DyCl3 (C2/m): theory against experiment

Formation energy
- calculated, r2SCAN: -2.632 eV/atom
- calculated, r2SCAN+rVV10: -2.68 eV/atom
- expt.: -989 kJ/mol, or -2.56 eV/atom (formation enthalpy, monoclinic AlCl3 type, 298 K, calorimetry)
- expt.: -996.5 kJ/mol, or -2.582 eV/atom (formation enthalpy, powder, average of published experimental values)
- expt.: -239 kcal/mol, or -2.59 eV/atom (formation enthalpy, 298 K)
- expt.: -989.1 kJ/mol, or -2.563 eV/atom (formation enthalpy, β, YCl3 type, 298 K)

Density
- calculated, r2SCAN+rVV10: 3.75 g/cm³
- calculated, r2SCAN: 3.49 g/cm³
- expt.: 3.67 g/cm³ (273 K)
- expt.: 3.6 g/cm³ (monoclinic, 298 K, air displacement)